crystal	symmetry	case	method	remark	formation energy from the elements [eV per atom]	experiment
monoclinic HgPbZn2S3Se	Cm	-	PET-OMat-S (machine-learned potential)	-	-0.48	-
tetragonal Ta8Si	I4/mmm	-	AM05	doubtful: it includes the strain energy of another functional's geometry	-0.09	-
tetragonal LaMn2GeSi	I4mm	FM spin arrangement	mBEEF	doubtful: it includes the strain energy of another functional's geometry	-0.41	-
monoclinic HfPt2SSe5	Cm	-	PET-OMAD-S+D3(BJ) (machine-learned potential)	doubtful: it relaxed to a cell whose proportions differ from the given one's by over 8%	-0.70	-
monoclinic Ca5BiPO2	Cm	-	DFT (r2SCAN)	-	-2.01	-
rhombohedral Ca2Ni3As	R-3m	-	hybrid DFT (HSE06)	doubtful: it includes the strain energy of another functional's geometry	-0.38	-
orthorhombic W3CAs	Cmcm	-	DFT (r2SCAN)	-	0.22	-
Y2CF2	P-3m1	-	RPA@r²SCAN	doubtful: it includes the strain energy of another functional's geometry	-2.67	-
tetragonal Cu4TeSe5	I4/m	-	DFT (r2SCAN)	-	-0.03	-
MgPtGa	P-62m	-	MACE-MPA-0 (machine-learned potential)	-	-0.73	-
1T-SnSe2	P-3m1	-	MACE-MPA-0 (machine-learned potential)	doubtful: it includes the strain energy of another functional's geometry	-0.35	formation enthalpy = -120 kJ/mol, or -0.43 eV/atom (298 K, thermochemical tables)
orthorhombic LaScPtNiZn4	Amm2	-	DFT (r2SCAN)	-	-0.52	-
hexagonal Mn4AlC2As	P-6m2	FM spin arrangement	r²SCAN+rVV10	-	-0.17	-
Hf2FeN	R-3m	-	RPA@PBEsol	doubtful: it includes the strain energy of another functional's geometry	-0.78	-
CsMg2Cu2As3	Pmmm	-	SevenNet-l3i5 (machine-learned potential)	-	-0.31	-
orthorhombic Y6AsS4	Cmcm	-	SevenNet-l3i5 (machine-learned potential)	-	-1.74	-